Calculated properties

PBEsol predicts that Si4CSn3 in Pm (at 1 GPa) has a volume of 21.3 Å3/atom.

rigid-ion Morse (force field) predicts that ordered Mg0.5Zn0.5O in P3m1 has a volume of 11.8 Å3/atom.

PBE+D3(BJ) gives Nb2WZrSe8 in Imm2 a volume of 21.5 Å3/atom.

r2SCAN gives BaSrZr2O6 in P4/mmm a volume of 14.6 Å3/atom.

PBEsol predicts that Sr2FeO3Cl in P4/nmm (+1.5% uniaxial strain along [110]) has a volume of 15.5 Å3/atom. In the lab, unstrained Sr2FeO3Cl (P4/nmm) shows a volume of 15.72 Å³/atom (diffraction).

PBEsol gives ordered Ga0.5Al0.5P in R3m a volume of 20.3 Å3/atom.

PBEsol gives CaLa2HfZn4 in R-3m a volume of 22.6 Å3/atom.

PBEsol gives IrNiSi2 in Pmn21 a volume of 13.1 Å3/atom.

r2SCAN gives NaCl-type SnAs a volume of 23.8 Å3/atom.

PBE predicts that Y3Sc2AlN6 in P3m1 ((0001)-plane biaxial strain: -2%) has a volume of 12.2 Å3/atom.

MACE-MPA-0 (machine-learned potential) predicts that Ti2Nb5 in C2/m has a volume of 18.0 Å3/atom.

PBE gives 2H-CuAlO2 in P63/mmc ((0001)-plane biaxial strain: -2.4%) a volume of 9.8 Å3/atom. Measurements on unstrained CuAlO2 (P63/mmc) find a volume of 9.99 Å³/atom (diffraction).

SevenNet-0 (machine-learned potential) gives Cs2Pb2Br3Cl3 in R-3m ((0001)-plane biaxial strain: -1%) a volume of 40.3 Å3/atom.

revPBE gives MoN in P63/mmc ((0001)-plane biaxial strain: +2%) a volume of 10.5 Å3/atom. Experiment gives unstrained MoN (P63mc) a volume of 10.01 Å³/atom (diffraction).

PBE+D3(BJ) predicts that 3R-WS2 has a volume of 17.4 Å3/atom. As measured, WS2 (R3m) has a volume of 17.74 Å³/atom (diffraction).

optB88-vdW predicts that δ-WN in P-6m2 ((0001)-plane biaxial strain: +2.4%) has a volume of 10.6 Å3/atom. In the lab, unstrained WN (P-6m2) shows a volume of 10.23 Å³/atom (diffraction).

PBEsol gives Ta2S5 in I4/mmm a volume of 33.4 Å3/atom.

SevenNet-l3i5 (machine-learned potential) gives Nb4C2PS in P-6m2 ((0001)-plane biaxial strain: +1.2%) a volume of 14.1 Å3/atom.

rev-vdW-DF2 predicts that TaMoS3Se in P3m1 has a volume of 19.4 Å3/atom.

PBE+D3 gives Na2CuLaCl6 in Fm-3m (under 2 GPa) a volume of 26.5 Å3/atom.

LDA gives AgCu2In in F-43m a volume of 14.7 Å3/atom.

rev-vdW-DF2 predicts that ordered Hf0.5Zr0.5O2 in I-42m has a volume of 11.1 Å3/atom.

PBEsol gives ScBa2TaO6 in Pmm2 a volume of 13.8 Å3/atom.

r2SCAN+rVV10 gives ordered CdSe0.5Te0.5 in R-3m a volume of 25.1 Å3/atom.

PET-OMat-S (machine-learned potential) predicts that SnTe2 in Fd-3m has a volume of 33.2 Å3/atom.

PBEsol predicts that anatase TiO2 in I41/amd ((110)-plane biaxial strain: -3%) has a volume of 11.0 Å3/atom. Experiment gives unstrained TiO2 (I41/amd) a volume of 12.01 Å³/atom (diffraction).

MACE-MPA-0 (machine-learned potential) gives InAl2As3 in P3m1 ((0001)-plane biaxial strain: -2%) a volume of 24.5 Å3/atom.

LDA predicts that cubic BaTiO3 (uniaxial strain ε = -3.6% along [110]) has a volume of 12.0 Å3/atom. Experimentally, unstrained BaTiO3 (Pm-3m) has a volume of 13.14 Å³/atom (298 K, diffraction).

PBEsol predicts that Pd3Sn in Pmmn has a volume of 15.7 Å3/atom. Experimentally, Pd3Sn (Pm-3m) has a volume of 15.61 Å³/atom (diffraction).

PET-MAD-S 1.6 (machine-learned potential) predicts that Y2GaAlN4 in Pmm2 has a volume of 13.6 Å3/atom.

PBE predicts that La2FeBiO6 in R-3 (remark: not the ground state) has a volume of 14.9 Å3/atom.

RPBE gives BaHCl in P4/nmm a volume of 25.0 Å3/atom. Measurements on it find a volume of 23.29 Å³/atom (diffraction).